r²SCAN predicts that BiGaHf2Pt2 in I-42d has an average volume per atom of 21.0 Å³/atom.

SevenNet-0 (machine-learned potential) gives Lu3S8Sm in P1 an average volume per atom of 19.7 Å³/atom.

r²SCAN predicts that Ag3Co4Ir in P3m1 has an average volume per atom of 13.8 Å³/atom.

r²SCAN gives Ba3CaO6Sr2 in C2 an average volume per atom of 18.7 Å³/atom.

r²SCAN predicts that AgCuO2 in P21/c has an average volume per atom of 11.6 Å³/atom. Experiment gives AgCuO2 (P21/c) a volume of 11.88 Å³/atom (diffraction).

PET-OMat-S (machine-learned potential) gives TbCo2B2 in I4/mmm (remark: not the ground state) an average volume per atom of 12.0 Å³/atom.

HSE06 gives AuLaSSrTe2 in Cmcm an average volume per atom of 29.2 Å³/atom.

PET-OMat-S+D3(BJ) (machine-learned potential) gives Br3ClI4Zr4 in P1 an average volume per atom of 28.3 Å³/atom.

SevenNet-l3i5 (machine-learned potential) predicts that Fe3LaO9Sr2 in P-3m1 has an average volume per atom of 12.0 Å³/atom.

r²SCAN predicts that Ag3Al2Ga in Pmmn has an average volume per atom of 16.5 Å³/atom.

rev-vdW-DF2 gives PtSe6Sn2 in R-3 an average volume per atom of 24.8 Å³/atom.

r²SCAN gives Pb3Hg3SeTeS4 in Cm an average volume per atom of 29.6 Å³/atom.

r²SCAN predicts that NbCr2 in I41/amd has an average volume per atom of 13.7 Å³/atom. In the lab, NbCr2 (Fd-3m) shows a volume of 14.13 Å³/atom (diffraction).

r2SCAN+D3(BJ) predicts that CuO4Sn3 in I4mm has an average volume per atom of 16.8 Å³/atom.

r²SCAN predicts that MgPt6Si2Zn3 in R3m has an average volume per atom of 15.6 Å³/atom.

PBEsol predicts that BiPSr2Zn in Cmc21 has an average volume per atom of 28.1 Å³/atom.